DFT results

* LaBiAl2O6 (space group Imm2, no. 44), uniaxially strained by +3% along [100], zero transverse strain: HSE06 (remark: without LO-TO splitting) top optical phonon 746 cm⁻¹
* Li2CaOS (space group P4/mmm, no. 123): HSE06 theoretical band gap 4.1 eV
* Al6AsSb5 (space group P3m1, no. 156): TASK hole mass (harmonic mean over directions) 0.257 m_e
* HfSeH2 (space group R-3m), -3% biaxial strain in the (0001) plane, other dimensions held: HSE06+D3 theoretical band gap 1.0 eV
* rock-salt strontium selenide (space group Fm-3m, no. 225): PBEsol volume 30 Å³ per atom [observed: volume 30.23 Å³/atom (diffraction)]
* ordered In0.5Ga0.5 (space group Fd-3m, no. 227): TM energy of formation 0.1 eV per atom
* K2Li4LaAcAs4 (space group C2/m, no. 12), (001) in-plane biaxial strain of +0.5%: r²SCAN lowest optical phonon at the zone centre (negative if imaginary) 68.25 cm⁻¹, mean electronic relative permittivity 7.705, long-wavelength refractive index (mean over directions) 2.776
* Cu2MgSiTe4 (space group I-42m): r²SCAN volume 28 Å³ per atom
* CuTl3As2Se2 (space group P-4m2, no. 115): PBEsol (remark: without LO-TO splitting) top optical phonon 185 cm⁻¹
* IGZO (space group R3m, no. 160), uniaxial strain ∥ [11-20]: -4.5%: r²SCAN theoretical smallest direct gap 1.669 eV [observed: unstrained InGaZnO4 (R-3m): band gap 3.27 eV (powder, optical gap)]
* TiCu2 (space group P6/mmm, no. 191): r²SCAN resistivity times mean free path, ρλ (in the basal plane) 10.81 10⁻¹⁶ Ω m², resistivity times mean free path, ρλ (along c) 6.298 10⁻¹⁶ Ω m²
* Hg2SeS (space group Cmmm): r²SCAN density 7.287 g/cm³, mean distance to the nearest neighbour 2.575 Å, lattice constant a 10.24 Å, lattice constant b 10.61 Å, lattice constant c 4.296 Å, mean distance from S to its 4 nearest neighbours 2.579 Å